Computed values

At the r²SCAN+rVV10, an upper bound level, LaAs2 (space group Cc) shows a depth of the polar well of 59.2 meV per atom and a barrier to reversing the polarisation of 59.2 meV per atom.
According to r²SCAN, tetragonal In1 Na1 Pd2 (space group I4/mmm) has a width of the hyperbolic range of photon energy of 0.00 eV, a chroma C* of 8, a lightness L* of 81, a redness a* of 3, a yellowness b* of 7 and a least plasma energy over polarisations of 5.56 eV.
According to r²SCAN, tetragonal Ag1 Cd1 Y2 (space group P4/mmm) has an energy of formation of -0.35 eV/atom.
According to r²SCAN+rVV10, orthorhombic Te3 Th1 (space group Cmcm) has a calculated band gap of 0.00 eV.
According to r²SCAN+rVV10, orthorhombic Bi1 I1 O4 (space group Pca21) has a calculated least direct gap of 3.02 eV and a calculated band gap with spin-orbit coupling of 2.55 eV. Experiment gives it an optical gap of 3.13 eV (orthorhombic, powder, indirect, Tauc plot, UV-vis diffuse reflectance).
At the vdW-DF-cx level, trigonal Cl6 Li2 Te1 (space group P-31m) shows a density of 2.75 g/cm³ and an energy above competing phases of -3 meV/atom.
At the r²SCAN, fully quasi-harmonic level, marcasite-type RuP2 shows a mean linear thermal expansion at 300 K in the full quasi-harmonic approximation by r2SCAN of 5.2 10⁻⁶/K.
At the DD-r²SCANH with spin-orbit coupling level, tetragonal Cl4 Hg1 Li2 (space group I-42m) shows an excess of the least direct gap over the band gap by DD-r2SCANH of 0.00 eV.
At the r²SCAN level, hexagonal Dy1 Ga3 Pt2 (space group P6/mmm) shows a shear modulus of 60 GPa and a Young's modulus of 158 GPa.
According to r²SCAN, Sm4PdO7 (space group C2/m) has a density of 8.05 g/cm³ and an energy above competing phases of 35 meV/atom.
At the a fit to the RPA's screening (on r²SCAN's bands) level, cubic As1 Br6 Cs2 Na1 (space group Fm-3m) shows an inverse range of the screening of 1.16 Å⁻¹.
At the G₀W₀@r²SCAN level, cubic perovskite RbMgH3 shows a calculated excess of the least direct gap over the band gap by G0W0, before the exciton of 2.09 eV.
According to PBEsol, harmonic, hexagonal Li2 O2 (space group P-6m2) has a lowest optical phonon at Γ (negative if imaginary) by PBEsol of 225 cm⁻¹, a highest phonon at Γ without the LO shift by PBEsol of 835 cm⁻¹, a lowest phonon among the waves that double the cell (negative if imaginary) by PBEsol of 62 cm⁻¹, a most imaginary phonon (negative, or 0 if there is none) by PBEsol of 0 cm⁻¹, a top of the phonon spectrum by PBEsol of 841 cm⁻¹ and a mean phonon frequency by PBEsol of 389 cm⁻¹. When Li2 O2 (P63/mmc) is measured, the highest zone-centre phonon is 790 cm⁻¹ (powder, Raman).
According to r²SCAN, of the electrons alone, at long wavelengths, NaAlS2 (space group I4/mcm) has a refractive index of 2.062 and a birefringence of 0.141.
According to r²SCAN+rVV10, monoclinic Br2 C2 Lu1 O1 Y1 (space group Cm) (spin-unpolarized) has a volume of 20.0 Å³/atom.
According to r²SCAN+rVV10, rhombohedral In2 Pb4 Sn1 (space group R-3m) has a volume of 28.7 Å³/atom.